First-principles data

Q: What does DFT (LDA) give for In3B5N8 [Pmm2] (under 1 GPa)?
A: The average volume per atom is 10 A^3/atom.

Task: estimate the DFT (PBE) result for HfZrS4 [Cmmm] (at 4 GPa).
Answer: average volume per atom 22 A^3/atom

Task: estimate the rigid-ion Morse (force field) result for MgZnO2 [P-4m2] (-2.4% biaxial strain in the (110) plane).
Answer: average volume per atom 12 A^3/atom

Task: estimate the MACE-MPA-0 (machine-learned potential) result for LiNbSO [Pmm2] (-2.4% uniaxial strain along [100]).
Answer: average volume per atom 16 A^3/atom

Q: What does DFT (PBE) give for Sn2GePb5 [Pmm2] (+3% biaxial strain in the (001) plane)?
A: The average volume per atom is 41 A^3/atom.

Task: estimate the DFT (PBEsol) result for TiGeSi [F222] (+1.5% [100] uniaxial strain).
Answer: average volume per atom 15 A^3/atom

Q: What does MACE-MPA-0 (machine-learned potential) give for rutile-type ruthenium oxide?
A: The average volume per atom is 11 A^3/atom.
Experiment gives it a volume of 10.45 Å³/atom (diffraction).

Q: What does DFT (PBEsol) give for elemental iron [Fm-3m] (remark: doubtful)?
A: The average volume per atom is 10 A^3/atom.
As measured, Fe (Im-3m) has a volume of 11.78 Å³/atom (298 K, diffraction).

Q: What does DFT (PBEsol) give for cubic dirubidium hexafluoromanganate (+0.8% isotropic strain within the (111) plane)?
A: The average volume per atom is 17 A^3/atom.
In experiments on unstrained Rb2MnF6 (Fm-3m), the volume is 16.64 Å³/atom (diffraction).

Task: estimate the PET-OMat-S (machine-learned potential) result for NbAl12 [Im-3].
Answer: average volume per atom 17 A^3/atom

Q: What does DFT (PBEsol) give for C15 Mn2Zr?
A: The average volume per atom is 14 A^3/atom.

Task: estimate the DFT (r2SCAN) result for zincblende Si0.5Ge0.5.
Answer: average volume per atom 21 A^3/atom